Simulation summary

## Ra2LaBiO6 (P4/mnc)
r2SCAN results
magnetization M: 0.00 μB per atom

## Pt4AlSi (P4/mmm)
r2SCAN results
formation energy per atom: -0.86 eV/atom

## KMn2ScS4 (P-3m1), element: Mn
r2SCAN+U+V results
average U value from linear response theory with r²SCAN: 5.48 eV
metal–ligand ⟨V⟩ (LR, r2SCAN): 0.39 eV

## RbCrS2 (R-3m)
HSE06 results
calculated electronic band gap: 2.47 eV

## MnCr2S4 (Pm)
r2SCAN results
calculated direct gap Eg^dir: 0.35 eV

## Li2CN2 (Fdd2)
r2SCAN+rVV10 results
theoretical density: 1.78 g/cc
energy above the convex hull of competing phases: 44 meV/atom
cohesive energy per atom: 4.84 eV/atom
experiment: Li2CN2 (tetragonal, I4/mmm): density 1.51 g/cm³

## FeOCl (Pmn21)
r2SCAN+U results
calculated direct gap Eg^dir: 2.21 eV

## LiAgIn2S4 (Pc)
r2SCAN+rVV10 results
magnetization M: 0.00 μB per atom

## NaB2F7 (P1)
r2SCAN results
theoretical density: 2.12 g/cc
energy above the convex hull of competing phases: 7 meV/atom
cohesive energy per atom: 5.06 eV/atom

## LaH(CN2) (P21/m)
r2SCAN results
magnetization M: 0.00 μB per atom

## MnOCl2 (Immm)
r2SCAN+U+rVV10 results
theoretical density: 3.45 g/cc
energy above the convex hull of competing phases: 237 meV/atom

## BiFeO3 (Cc)
r2SCAN+U results
magnetization M: 0.00 μB per atom
experiment: BiFeO3 (perovskite): saturation moment per atom 0.01 μB (in a saturating field, 5 K, weak ferromagnetism of canted antiferromagnet, epitaxial film, SQUID magnetometry)

## Bi2CoFeO6 (P4mm)
PBEsol results
formation energy per atom: -1.17 eV/atom

## TlLuSe2 (R-3m)
HSE06 results
calculated electronic band gap: 1.35 eV

## Cs5Cd2Tl11 (Amm2)
r2SCAN+rVV10 results
atomic volume: 37.3 A^3/atom

## Ta11W3Pt2S2 (P4mm)
r2SCAN+rVV10 results
atomic volume: 16.9 A^3/atom

## GaAlO3 (R32)
HSE06 results
calculated electronic band gap: 6.03 eV
experiment: GaAlO3 (alloy, R-3c): band gap 6.45 eV (film, XPS energy-loss onset)

## NaAgO (I4/mmm)
r2SCAN results
atomic volume: 17.0 A^3/atom
experiment: volume 17.43 Å³/atom (diffraction)

## beta-RbCuC2
HSE06 results
atomic volume: 25.6 A^3/atom
experiment: volume 24.47 Å³/atom (diffraction)

## LiMnAuAl (F-43m)
r2SCAN results
formation energy per atom: -0.44 eV/atom

## SrB3PO8 (P3), treated as non-magnetic
r2SCAN results
theoretical density: 3.37 g/cc
cohesive energy per atom: 6.26 eV/atom

## KRhTe2 (R3m)
r2SCAN results
formation energy per atom: -0.74 eV/atom

## SrRu3Rh3As4 (P-6m2)
PBE results
shear modulus G: 73 GPa
Young's modulus of elasticity: 193 GPa

## BaZn2Sb2 (Pnma)
HSE06 results
calculated direct gap Eg^dir: 0.23 eV

## Y2Pt3Ge5 (Ibam)
r2SCAN results
formation energy per atom: -0.82 eV/atom

## low-temperature rhombohedral GaMo4S8
PBE results
formation energy per atom: -0.79 eV/atom

## BeBCN3 (P1)
AFQMC on cohesion (with the RPA's size correction) results
AFQMC cohesive energy: 6.09 eV/atom
correlation fraction of the cohesive energy (E_coh^corr/E_coh): 32 %

## YCoBN (P4/nmm)
PBE results
theoretical density: 6.32 g/cc
energy above the convex hull of competing phases: -39 meV/atom
cohesive energy per atom: 6.27 eV/atom
Fermi-level density of states: 0.27 per eV per atom

## LiY2CuTe4 (R3m)
HSE06 results
calculated direct gap Eg^dir: 2.04 eV

## Ba3Tm4O9 (R3)
PBEsol results
theoretical density: 8.00 g/cc

## KAgBr4 (P21/c)
r2SCAN+rVV10 results
magnetization M: 0.00 μB per atom

## CePO4 (I-42m)
r2SCAN+U results
atomic volume: 13.4 A^3/atom
experiment: CePO4 (P21/c): volume 12.37 Å³/atom (diffraction)